DFT results

1. KFeSe$_2$ in C2/c, #15: SCAN directionally averaged hole effective mass (harmonic mean) 0.959 m₀, maximum site-projected spin moment 3.212 μB [experiment: ordered moment 3 μB (powder, for Fe, neutron diffraction)]
2. Sc$_2$PdGa$_2$ in P4/mbm, #127: PBEsol cell volume per atom 17.6 Å^3/atom
3. RbTe in Pbam, #55, +2.4% uniaxial strain along [100]: HSE06@PBE calculated band-gap energy 1.59 eV
4. Zr2WCo3AlGe2 in Pm: PET-OMat-S (machine-learned potential) bulk modulus B 163 GPa
5. W$_2$CoAl$_3$ in R$\bar{3}$m, #166: LAK calculated band-gap energy 0.00 eV
6. Ba$_3$ZnAlSn$_2$ in Imm2, #44: r²SCAN cell volume per atom 35.7 Å^3/atom
7. NiS$_2$ in P6$_3$mc, #186, -3.6% uniaxial strain along [11-20]: r2SCAN+D3(BJ) unit-cell parameter a 3.322 Å, cell length c 10.24 Å, crystallographic density D$_x$ 4.271 g/cm^3, ⟨d$_{NN}$⟩ 2.227 Å, shortest S nearest-neighbour distance 2.226 Å, maximum first-shell S–neighbour separation r$_{max}$ 2.252 Å [experiment: unstrained NiS2 (vaesite, Pa-3): density 4.47 g/cm³ (from X-ray cell)]
8. ZrNb2VN4 in P2/m, spins alternating (001) planes: r²SCAN crystallographic density D$_x$ 7.408 g/cm^3, ⟨d$_{NN}$⟩ 2.186 Å